Computed values

RuO4 (P-43n); rev-vdW-DF2; cell volume per atom 15.8 Å³ per atom
WC-type RuC; rev-vdW-DF2 (remark: has imaginary modes); cell volume per atom 9.8 Å³ per atom
Cu (Fm$\bar{3}$m, No. 225); r2SCAN; cell volume per atom 11.4 Å³ per atom [measured: volume = 11.50 Å³/atom (diffraction)]
B$_{13}$N$_{2}$ (R$\bar{3}$m, No. 166); rev-vdW-DF2 (remark: has imaginary modes); cell volume per atom 7.2 Å³ per atom [measured: volume = 7.00 Å³/atom (297 K, diffraction)]
Ta5N6 (P63/mcm); rev-vdW-DF2; cell volume per atom 11.1 Å³ per atom [measured: volume = 10.92 Å³/atom (diffraction)]
Mn5Si3-type Ti$_{5}$Si$_{3}$; rev-vdW-DF2; cell volume per atom 15.3 Å³ per atom [measured: volume = 15.57 Å³/atom (diffraction)]
VF$_{3}$ (R$\bar{3}$c, No. 167); rev-vdW-DF2 (remark: open d shells are described poorly without a U); cell volume per atom 12.4 Å³ per atom [measured: volume = 12.95 Å³/atom (diffraction)]
CuAl$_{2}$ (I4/mcm, No. 140), θ phase structure; RPBE; cell volume per atom 15.3 Å³ per atom [measured: volume = 14.96 Å³/atom (diffraction)]
Ta2O5 (C2/m); rev-vdW-DF2 (remark: has imaginary modes); cell volume per atom 14.0 Å³ per atom [measured: Ta2O5 (Pmmm): volume = 12.73 Å³/atom (diffraction)]
TaI$_{4}$ (P$\bar{1}$, No. 2); rev-vdW-DF2; cell volume per atom 38.9 Å³ per atom
WAl$_{4}$ (Cm, No. 8); rev-vdW-DF2; cell volume per atom 16.1 Å³ per atom
tetragonal WSi$_{2}$ (I4/mmm, No. 139); rev-vdW-DF2; cell volume per atom 13.6 Å³ per atom [measured: volume = 13.48 Å³/atom (diffraction)]